Crystal	Space group	System	Theory	Remark	Result	experimental value
NbAl$_{2}$LiO$_{6}$	R3, rhombohedral	-	HSE06 hybrid DFT	-	calculated lowest direct band-gap energy E$_{dir}$ 5.195 eV	-
Sc4SeS5	Pm	-	DFT (PBEsol)	doubtful	low-frequency dielectric constant 17.9	-
AlNiTa$_{4}$	I422, tetragonal	-	MACE-MPA-0 (machine-learned potential)	-	elastic stiffness constant C$_{44}$ 53.64 GPa; ν$_{H}$ 0.360; aggregate compressional wave velocity V$_{P}$ 4.638 km s⁻¹; transverse acoustic velocity v$_{T}$ in polycrystalline form 2.171 km s⁻¹; Debye temperature (elastic) 285.7 K	-
V$_{2}$BiInO$_{8}$	I-4m2, tetragonal	-	HSE06 hybrid DFT	-	orientationally averaged effective hole mass (harmonic average) 1.292 m₀	-
Ni$_{3}$PdSi$_{4}$	Amm2, orthorhombic	-	DFT (PBEsol)	-	DOS near E$_{F}$ (about ±0.2 eV) 0.275 states/eV per atom	-
BaGeAs$_{2}$O$_{8}$	C2/m, monoclinic	-	SevenNet-l3i5+D3(BJ) (machine-learned potential)	-	volume per atom 14.2 Å3/atom	-
SnTe3	P4/mmm	-	DFT (PBEsol)	-	formation enthalpy -0.11 eV atom⁻¹	-
V$_{2}$TaSiC$_{4}$	P3m1, trigonal	(10-10) plane strained biaxially by +1%	HISS	-	volume per atom 11.6 Å3/atom	-
GaAl$_{3}$P$_{2}$As$_{2}$	Amm2, orthorhombic	[100] axis strained uniaxially by -0.8%	DFT (PBEsol)	-	energy relative to the unstrained structure 0.511 meV/atom; axial stress under uniaxial loading (tensile positive) -0.953 GPa	-
ScInSe2	P63/mmc	-	HSE06 hybrid DFT	-	calculated lowest direct band-gap energy E$_{dir}$ 1.733 eV	-
Li3CeBi2	P-3m1	-1.5% biaxial strain in the (10-10) plane	DFT (PBEsol)	-	c 7.259 angstrom; D$_{calc}$ 7.118 g/cc; mean nearest-neighbour (NN) spacing 2.861 angstrom; minimum first-shell distance around Ce 3.233 angstrom; distance from cerium to the furthest atom in its first coordination sphere 3.731 angstrom; relative change in the (10-10) interplanar spacing 0.803 %	unstrained Li3CeBi2 (P-3m1): a = 4.679, c = 7.478 Å (single crystal, single-crystal X-ray diffraction)
RuAu	P4/nmm	on the lattice of NiAu	HSE06 hybrid DFT	doubtful: it relaxed to a cell whose proportions differ from the given one's by over 8%	calculated band gap E$_{g}$ 0.00 eV	-